Computed values

Cd2Hg2SeTe3 in R3m; r2SCAN meta-GGA (remark: without LO-TO splitting); maximum zone-center phonon frequency (no LO-TO splitting): 177 cm^-1
Li2PbGeS3Se in Cm, -1% biaxial strain in the (010) plane; HISS; calculated smallest direct gap: 3.182 eV
MgPd2Ag3 in P6/mmm; DFT (PBEsol); calculated E_gap: 0.00 eV
V4B2SnGe in P-6m2; DFT (PBEsol); ΔE_f: -0.37 eV per atom
CoNi2Pt3Cu6 in C2/m; DFT (PBEsol); N(E) within ~0.4 eV of E_F: 0.792 states/eV per atom; spin polarisation near the Fermi level: -41.83 %; G_H: 82.89 GPa; Young's modulus (Voigt–Reuss–Hill average): 219.8 GPa; Γ-point frequency of the computational cell's topmost phonon branch: 279.1 cm^-1; maximum local spin moment: 1.728 μB
rutile (TiO2); DFT (PBEsol); V/N: 10.3 A^3/atom [observed: volume = 10.39 Å³/atom (300 K, diffraction)]
Ti3Mo2 in R-3m, +1% biaxial strain in the (0001) plane; r2SCAN-L; V/N: 16.5 A^3/atom
1T-HfSe2 in P-3m1, P = 3 GPa; r2SCAN+D3(BJ); calculated smallest direct gap: 1.534 eV [observed: HfSe2 (1T, P-3m1) at ambient pressure: smallest direct gap = 2.02 eV (reflectivity)]
Co4Mn3Fe in Im-3m; MEAM (force field); minimum optical phonon frequency ω_min at the Γ point (imaginary modes negative): -33.34 cm^-1
HfSeH2 in R3m; GLLB-SC; electron effective mass m*: 0.34 m₀
Sc4PSb3 in Cmmm; DFT-LDA; V/N: 22.0 A^3/atom
V3AuCu in I4mm; MS-B86bl; V/N: 13.7 A^3/atom